Ag3Se2TaTe2 (space group Cmm2) was studied in evGW0@r²SCAN, where its calculated bandgap equals 2.51 eV.
In5AsSb4 (space group Cm) was studied in HSE06 hybrid DFT, where its calculated bandgap equals 0.21 eV.
Within optB88-vdW, SrCaMgP2 (space group Cmc21) is found to have a calculated bandgap of 1.20 eV.
Within r2SCAN meta-GGA, As2CaO2Sc2Sr (space group Pm) is found to have a calculated bandgap of 0.22 eV.
BaS2 (space group I4/mcm) (biaxially strained by +1.5% in the (001) plane, cell otherwise fixed) was studied in GGA-PBEsol, where its calculated bandgap equals 1.30 eV. In the lab, BaS2 (C2/c) shows a band gap of 2.72 eV (nanostructure, diffuse reflectance).
Pb3Bi2Te6 (space group R-3m) was studied in DD-r²SCANH+SOC (remark: doubtful: the gap is so narrow that the bands may be crossed or inverted), where its calculated bandgap equals 0.03 eV.
Within AM05, AlB2N3 (space group P3m1) is found to have a calculated bandgap of 2.84 eV.
Ag2AlGaS2Te2 (space group P1) was studied in evGW@r²SCAN, where its calculated bandgap equals 2.29 eV.
BiInS (space group C2/m) was studied in rVV10, where its calculated bandgap equals 0.21 eV.
Within DFT-LDA, rhombohedral Al4C3 (strained +3.38% in shear between [1-100] and [0001]) is found to have a calculated bandgap of 1.24 eV. As measured, unstrained Al4C3 (R-3m) has a band gap of 3.0 eV (approximate value).
Within SCAN, AlS2Sn (space group R-3m) is found to have a calculated bandgap of 0.00 eV.
Within HSE06 hybrid DFT, antifluorite K2S is found to have a calculated bandgap of 3.27 eV.
GaMg2Zr2 (space group I4/mmm) was studied in r²SCAN+rVV10+SOC, where its calculated bandgap equals 0.00 eV.
AlBaCuZn (space group R3m) was studied in HSE03, where its calculated bandgap equals 0.00 eV.
Within HISS, Cs2SnHgBr6 (space group R-3) (+2.4% biaxial strain in the (0001) plane) is found to have a calculated bandgap of 1.20 eV.
rhombohedral perovskite KNbO3 (+2% equibiaxial strain in (11-20)) was studied in QSGW, where its calculated bandgap equals 4.93 eV.